DFT results

At the r2SCAN+rVV10 level, monoclinic BAsSe3 [C2/m] shows a volume per atom of 22.2 Å³ per atom.

At the r2SCAN level, La3CoO [Pnma] shows a volume per atom of 23.0 Å³ per atom.

According to r2SCAN, cubic Ni2ZrAl [Fm-3m] has a volume per atom of 14.1 Å³ per atom.

According to r2SCAN, tetragonal PdZn3 [I4/mmm] has a volume per atom of 13.9 Å³ per atom.

According to r2SCAN+rVV10, orthorhombic RhAsSe [Pbca] has a volume per atom of 17.8 Å³ per atom.

According to r2SCAN, Ti2CO [R-3m] has a volume per atom of 10.0 Å³ per atom.

According to r2SCAN, trigonal Cd2SeS [P3m1] has a volume per atom of 27.1 Å³ per atom.

According to HSE06, rhombohedral HfSnO3 [R3m] has a volume per atom of 14.4 Å³ per atom.

According to r2SCAN+rVV10, cubic Ba2ZnSbO6 [Fm-3m] has a volume per atom of 13.6 Å³ per atom.

At the r2SCAN level, trigonal YHfONS [P3m1] shows a volume per atom of 15.2 Å³ per atom.

At the r2SCAN+rVV10 level, orthorhombic TiCuGe [Pnma] shows a volume per atom of 14.2 Å³ per atom.

According to r2SCAN, RbBa3Ca12Nb16O48 [Pmmm] has a volume per atom of 12.6 Å³ per atom.

At the LDA level, CoBe6 [R-3] shows a volume per atom of 7.8 Å³ per atom.

At the r2SCAN level, hexagonal Zn5O4S [P63/mmc] shows a volume per atom of 10.9 Å³ per atom.

At the HSE06 level, MnRh2O4 [Fd-3m] shows a volume per atom of 11.3 Å³ per atom.

In the lab, PdTe2 (P-3m1) shows a volume of 23.90 Å³/atom (113 K, diffraction). According to r2SCAN, PdTe2 [Pa-3] has a volume per atom of 24.7 Å³ per atom.

According to r2SCAN, orthorhombic BAsO3 [Pna21] has a volume per atom of 13.7 Å³ per atom.

According to r2SCAN, cubic Dy6TmS8 [Fm-3m] has a volume per atom of 22.1 Å³ per atom.

According to r2SCAN, tetragonal InNb2O6 [P42/mnm] has a volume per atom of 12.1 Å³ per atom.

According to r2SCAN+rVV10, orthorhombic KCuHfTeSe2 [Cmcm] has a volume per atom of 25.9 Å³ per atom.

At the r2SCAN+rVV10 level, Sr5CaSn2Se4S4 [Cm] shows a volume per atom of 27.8 Å³ per atom.

When CuInO2 (R-3m) is measured, the volume is 13.60 Å³/atom (diffraction). According to r2SCAN+U, delafossite CuInO2 [R-3m] has a volume per atom of 13.7 Å³ per atom.

At the r2SCAN level, Sr3FeVReO9 [P4mm] shows a volume per atom of 11.9 Å³ per atom.

According to r2SCAN, tetragonal Sn2IrO6 [P42/mnm] has a volume per atom of 11.7 Å³ per atom.

In the lab, BaO2 (I4/mmm) shows a volume of 16.33 Å³/atom (diffraction). According to r2SCAN, tetragonal BaO2 has a volume per atom of 16.6 Å³ per atom.

According to r2SCAN, CaY2Cu15 [P6/mmm] has a volume per atom of 14.6 Å³ per atom.

At the r2SCAN level, orthorhombic GeSb4Te6I2 [C2221] shows a volume per atom of 36.0 Å³ per atom.

According to r2SCAN+rVV10, MgAlAsSe [R3m] has a volume per atom of 24.3 Å³ per atom.

At the r2SCAN+rVV10 level, tetragonal MgHg2ZnSe4 [I-42m] shows a volume per atom of 26.5 Å³ per atom.

In experiments on AgI (F-43m), the volume is 34.31 Å³/atom (diffraction). At the r2SCAN+rVV10 level, AgI [F-43m] shows a volume per atom of 34.6 Å³ per atom.

According to r2SCAN, rhombohedral Ba4Pt11In [R3m] has a volume per atom of 24.9 Å³ per atom.

When Bi4Ti3O12 (Fmmm) is measured, the volume is 12.97 Å³/atom (diffraction). According to r2SCAN, cubic Bi4Ti3O12 [I-43d] has a volume per atom of 16.6 Å³ per atom.